crystal  symmetry  case  functional  remark  result  measured
Cd₄SnO₅ (cadmium tin oxide)  No. 139  -  GGA-PBEsol  -  mean atomic volume 13.6 A^3/atom  -
Ti₅Cu₃ intermetallic  No. 123  -  PBEsol+SOC  -  near-Fermi-level density of states (DOS, window half-width ≈ 0.2 eV) 0.813 states/eV per atom  -
Ir₂CoPt intermetallic  No. 99  +−+− spin arrangement  GGA-PBEsol  doubtful  E − E(parallel-spin start) 117.9 meV per Co atom  -
C₅FeO₅  No. 15  at 1.5 GPa  PET-OMAD-S+D3(BJ) (machine-learned potential)  -  lowest zone-center optical phonon frequency (negative if imaginary) -25.51 cm^-1  -
WIr₂Co intermetallic  No. 38  -  vdW-DF2  doubtful: it includes the strain energy of another functional's geometry  ΔHf -0.14 eV per atom  -
La₂CuAu₃Sn₄ intermetallic  No. 115  -  GGA-PBEsol  -  near-Fermi-level density of states (DOS, window half-width ≈ 0.2 eV) 0.391 states/eV per atom  -
CaLaCo₄Ge₄ (calcium lanthanum cobalt germanide)  No. 123  -  PBEsol+SOC  -  near-Fermi-level density of states (DOS, window half-width ≈ 0.2 eV) 0.726 states/eV per atom  -
Sn₂Mn₃S₃Se₂  No. 160  in the unit cell of Sn₂Cd₃S₃Se₂  PBEsol+DMFT  -  max. long-lived d moment (PM state) 4.524 μB; largest instantaneous d-shell moment m_inst 4.566 μB  -
2H-SnS2  P-3m1  +1.2% shear strain between [1-100] and [11-20]  rVV10  -  calculated minimum direct energy gap 1.876 eV  unstrained SnS2 (P-3m1): smallest direct gap 2.88 eV (optical measurement)
Pd₂CuGe (palladium copper germanide)  No. 225  -  GGA-PBEsol  -  lowest zone-center optical phonon frequency (negative if imaginary) 131.6 cm^-1  -
Mg₃CdWO₆ (magnesium cadmium tungsten oxide)  No. 160  -  PET-OMat-S (machine-learned potential)  -  single-crystal elastic constant C44 27.83 GPa; Poisson's ratio (Hill) 0.374; polycrystalline longitudinal sound velocity 5.366 km/s; transverse elastic wave velocity in the polycrystal 2.409 km/s; Debye temperature from elastic wave velocities 341.2 K  -
Pd₂AuAgSn₄ intermetallic  No. 164  +1% axial strain in the [0001] direction  GGA-PBEsol  -  mean atomic volume 21.0 A^3/atom  -
Ru₃Pt₂Ni intermetallic  No. 156  -  SevenNet-l3i5 (machine-learned potential)  -  lowest zone-center optical phonon frequency (negative if imaginary) 45.78 cm^-1  -
HfAg intermetallic  No. 129  shear strain of +2.25% between the [100] and [001] directions  rMS-RPBEl  -  near-Fermi-level density of states (DOS, window half-width ≈ 0.2 eV) 0.529 states/eV per atom; mean Fermi speed 4.806 10⁵ m/s; E_strained − E_unstrained 2.431 meV/atom; τ 1.782 GPa  -
Nb6NiCu  Pm-3  -  SevenNet-l3i5 (machine-learned potential)  -  modulus of rigidity (Hill average) 48.97 GPa; Young's modulus E in the Hill approximation 134.4 GPa; single-crystal elastic constant C11 270.9 GPa; single-crystal elastic constant C12 127.9 GPa; single-crystal elastic constant C44 37.86 GPa; Poisson's ratio (Hill) 0.372  -
Mo₂S₂SeTe  -  two-dimensional crystal, biaxial strain ε∥ = +0.8%  MGGAC  -  me* 0.53 mₑ  -
MnFe₂CoNi intermetallic  No. 42  under uniaxial strain of +2% in the [010] direction, other dimensions fixed  r²SCAN  -  calculated band-gap energy 0.00 eV  -
Ti₉Al₃C₂N  No. 164  (101̄0) biaxial strain, ε = -1.2%  LDA  -  near-Fermi-level density of states (DOS, window half-width ≈ 0.4 eV) 0.784 states/eV per atom  -
YGeNO₂  No. 24  -  HSE  -  mean atomic volume 10.8 A^3/atom  -
B2 WMo  Pm-3m  +1% biaxial strain in the (001) plane  optB88-vdW  -  lowest zone-center optical phonon frequency (negative if imaginary) 165.4 cm^-1  -
Ta₃Pb intermetallic  No. 121  -  r²SCAN  -  near-Fermi-level density of states (DOS, window half-width ≈ 0.4 eV) 0.526 states/eV per atom  -
SmCsSe2  R-3m  -  PET-OMat-S (machine-learned potential)  -  single-crystal elastic constant C44 19.68 GPa; Poisson's ratio (Hill) 0.248; polycrystalline longitudinal sound velocity 3.352 km/s; transverse elastic wave velocity in the polycrystal 1.941 km/s; Debye temperature from elastic wave velocities 197.1 K  -
Mn₂Ga₅ intermetallic  No. 127  (110) biaxial strain, ε = +1.2%  GGA-PBEsol  -  net magnetization 0.59 μ_B/atom  unstrained Mn2Ga5 (P4/mbm): saturation moment per atom 0.3871 μB (magnetisation measurement)
YZr₄TiGe₄ (yttrium zirconium titanium germanide)  No. 83  -  SevenNet-l3i5 (machine-learned potential)  -  mean atomic volume 20.0 A^3/atom  -
Ba₄Mg₃Cd intermetallic  No. 123  -  rMS-RPBEl  -  near-Fermi-level density of states (DOS, window half-width ≈ 0.2 eV) 0.830 states/eV per atom  -
SnSb₂Te₄  No. 166  -  GW (G₀W₀@r2SCAN)  -  calculated band-gap energy 0.43 eV  -
BaRhIrSn₂ intermetallic  No. 119  -  HSE  -  near-Fermi-level density of states (DOS, window half-width ≈ 0.2 eV) 0.257 states/eV per atom; modulus of rigidity (Hill average) 43.94 GPa; Young's modulus E in the Hill approximation 109.3 GPa; single-crystal elastic constant C11 146.6 GPa; single-crystal elastic constant C12 51.53 GPa; single-crystal elastic constant C13 48.04 GPa  -
Hf₃TaBi₂As₂ (hafnium tantalum bismuth arsenide)  No. 156  -  GGA-PBEsol  -  bulk modulus B0 120 GPa  -
In₉GaPb₂ intermetallic  No. 123  -  GGA-PBEsol  -  ΔHf 0.02 eV per atom  -
LiGeN  Pnma  -  GGA-PBEsol  -  calculated minimum direct energy gap 2.455 eV  -
C₅H₄N₂Se₂  No. 11  +2% biaxial strain in (010), no Poisson relaxation  rVV10  -  E_strained − E_unstrained 1.724 meV/atom; half-trace of the in-plane stress tensor (compression negative) 1.080 GPa  -
PbSnHgSe₃ (lead tin mercury selenide)  No. 11  -  r²SCAN  -  mean atomic volume 30.3 A^3/atom  -